Calculated properties

r2SCAN run on Ta2NiAs in P21/m, +1% biaxial strain in the (100) plane finished: V/N = 15.3 A^3/atom
r2SCAN run on Rb2CaCl2I2 in I4/mmm finished: V/N = 38.5 A^3/atom
r2SCAN run on manganese(II) telluride in P4₂/mnm (remark: not the ground state) finished: V/N = 34.0 A^3/atom; vs experimental value: MnTe (P63/mmc): volume 25.25 Å³/atom (diffraction)
MACE-MPA-0 (machine-learned potential) run on BaSr₂Sc₄O₉ in R3̄m finished: V/N = 14.4 A^3/atom
PET-OMat-S (machine-learned potential) run on MoAlGe in I4mm finished: V/N = 15.3 A^3/atom
r2SCAN+D3(BJ) run on C6H12Cl2HgN4O3 in P-1 (remark: doubtful: the cell isn't fully relaxed) finished: V/N = 10.4 A^3/atom; vs experimental value: volume 10.76 Å³/atom (294 K, diffraction)
r2SCAN run on CaGe4O4 in I41/amd finished: V/N = 22.8 A^3/atom
MACE-MPA-0 (machine-learned potential) run on YCoNi₃Sn₆ in Cm, (001) in-plane biaxial strain of -3% finished: V/N = 19.1 A^3/atom